[SevenNet-l3i5 (machine-learned potential)] InGaAlP3 (010) [#44], 6.0 Å slab: surface formation energy = 0.76 J/m^2
[GGA-PBEsol] ordered Ta0.5Nb0.5C [#187] (remark: doubtful: the k-mesh, or the interpolation on it, may be too coarse): DOS near EF (about ±0.4 eV) = 0.389 states/eV per atom
[GGA-PBEsol] Hf2TiVO8 [#6]: maximum atom-resolved spin moment = 0.686 μB
[HSE06@PBE] ordered Mg0.5Hg0.5S (11-20) [#160], 6.2 Å slab: electron affinity (EA) = 3.88 eV
[GGA-PBEsol] ReRu3 [P63/mmc], (0001) surface, 4.3 Å film: DOS near EF (about ±0.2 eV) = 1.198 states/eV per atom
[r²SCAN] manganese phosphorus trisulfide [#12]: maximum atom-resolved spin moment = 4.355 μB [lab value: ordered moment 4.43 μB (monoclinic layered, antiferromagnetic, for Mn, neutron powder diffraction)]
[r²SCAN+D3(BJ)] HfTaTe4 [#164], neutral Ta vacancy (V_Ta), 24-atom simulation cell: average nearest-neighbor outward relaxation at the defect site = -0.056 Å, largest displacement of a host atom = 0.088 Å
[GGA-PBE] In2GaTe3 [#164], Sn-for-Ga substitution (Sn_Ga), sublattice concentration 1/4: lattice parameter along the a axis = 4.402 Å, avg. dopant–NN distance (6 neighbors) = 3.135 Å, lattice volume change on a per-atom basis = 1.837 %
[GGA-PBEsol] AlSb [F-43m], neutral Sb vacancy, 32-atom cell: average nearest-neighbor outward relaxation at the defect site = -0.366 Å, largest displacement of a host atom = 0.366 Å
[revPBE] KH [Fm-3m], (001) surface, 22.4 Å film (remark: doubtful: the cell, or its vacuum, may be too small for this result): calculated minimum direct band gap = 3.485 eV
[GGA-PBEsol] HfSi5N8 [#6], Bi-for-Si substitution (Bi_Si) (site 5 of 5), sublattice concentration 1/15: total spin magnetic moment of the cell = 0.998 μB, maximum atom-resolved spin moment = 0.186 μB
[GGA-PBEsol] InGa2P2Sb [#156]: volume per atom = 24.5 A^3/atom
[r²SCAN] tetragonal perovskite barium titanate, neutral interstitial H atom (H_i), relative to the pure elements, supercell of 40 atoms (remark: doubtful: it includes the strain energy of another functional's geometry): formation energy = 3.63 eV
[SevenNet-0 (machine-learned potential)] ordered Hf0.5Zr0.5GeO4 [#82], neutral interstitial Li atom (Li_i), relative to the pure elements, supercell of 24 atoms: formation energy = 0.25 eV
[SevenNet-0 (machine-learned potential)] alpha-GeTe [R3m], (11-20) surface, 8.5 Å film: surface formation energy = 0.25 J/m^2
[LDA] α-tin monoxide, 2D sheet, number of layers: 2: cleavage energy = 0.58 J/m^2
[SevenNet-l3i5 (machine-learned potential)] NbTiO4 (100) [#65], 6.6 Å slab: surface formation energy = 0.56 J/m^2
[PBE+D3(BJ)] AuCu2 [#164] (remark: doubtful: it includes the strain energy of another functional's geometry): ΔEf = 0.07 eV per atom
[vdW-DF-cx] Ti6NbN7 [#166]: DOS near EF (about ±0.4 eV) = 0.427 states/eV per atom
[LDA] Bi2O2Se [I4/mmm], (101) surface, 3.7 Å film: electron affinity (EA) = 3.71 eV
[GGA-PBE] ordered Sn0.5Ge0.5O2 [#109], Sb-for-Sn substitution (Sb_Sn), 16.7% Sb substitution: lattice parameter along the a axis = 6.632 Å, c-axis lattice parameter = 6.186 Å, avg. dopant–NN distance (6 neighbors) = 2.040 Å, lattice volume change on a per-atom basis = 1.071 %
[Stillinger-Weber (force field)] CdHgZnS3 [#156]: volume per atom = 23.1 A^3/atom
[LDA] tetragonal zirconium dihydride, neutral native H interstitial (H_i), H-rich environment, 24 atoms per supercell (remark: doubtful: it includes the strain energy of another functional's geometry): formation energy = 0.08 eV
[r²SCAN+SOC] CuAl [#187], Pb-for-Cu substitution (Pb_Cu), sublattice concentration 1/18 (remark: doubtful: it includes the strain energy of another functional's geometry): substitutional energy = 3.35 eV